DFT results

compound & symmetry & method & theoretical energy gap [eV] & experimental value \\
\hline
NaGaF4 & I41/a & an optimally tuned hybrid with spin-orbit coupling & 11.52 & - \\
LiFeSe$_2$ & Pna2$_1$ & r2SCAN+rVV10 & 1.13 & - \\
1T-Nb$_2$CS$_2$ & P$\bar{3}$m1 & optB86b-vdW & 0.00 & Nb2CS2 (MXene): band gap 0 eV (a metal, no gap) \\
Tl2HgSnTe4 & I-42m & HSE06 & 0.70 & - \\
Fe$_2$Pd$_3$Pt$_3$ & Pmmm & PBE & 0.00 & - \\
TlPaF6 & R-3 & an optimally tuned hybrid with spin-orbit coupling & 7.84 & - \\
ReIrSi$_2$ & P2$_1$ & r2SCAN+rVV10 & 0.00 & - \\
RbSrCd$_4$ & Pmma & r2SCAN & 0.00 & - \\
Mn3N2 & I4/mmm & PBE & 0.00 & - \\
Li2BeSiO4 & Pc & HSE06 & 8.04 & - \\
double perovskite Sr$_2$ScSbO$_6$ & P2$_1$/c & DD-r2SCANH with spin-orbit coupling & 7.08 & - \\
Na3Tl5S8 & P422 & HSE06 & 2.12 & - \\
K$_6$CrSbTe$_3$ & P6$_3$mc & r2SCANh & 0.00 & - \\
xenotime-type lutetium phosphate & - & DD-r2SCANH with spin-orbit coupling & 9.86 & band gap 8.3 eV \\
cubic potassium hexabromotellurate & - & DD-r2SCANH with spin-orbit coupling & 3.01 & K2TeBr6 (P21/c): optical gap 2.17 eV (optical) \\
La2MnAlO6 & I4/mmm & HSE06 & 2.99 & - \\
NaCuNb$_2$O$_6$ & R3 & r2SCAN & 1.08 & - \\
Fe$_2$PtGa & P4/mmm & r2SCAN & 0.00 & - \\
Ag$_5$SbS$_4$ & Cmc2$_1$ & HSE06 & 1.57 & band gap 1.6 eV (stephanite) \\
AgAuF$_6$ & Ia$\bar{3}$ & an optimally tuned hybrid with spin-orbit coupling & 2.09 & - \\
CsPS3 & C2221 & HSE06 & 3.74 & - \\
Pb$_2$Th$_5$O$_{12}$ & C2/m & PBEsol & 2.46 & - \\
Fr$_2$KYCl$_6$ & Fm$\bar{3}$m & r2SCAN0 & 7.41 & - \\
KTl$_3$F$_6$ & Fm$\bar{3}$m & HSE06 & 5.61 & - \\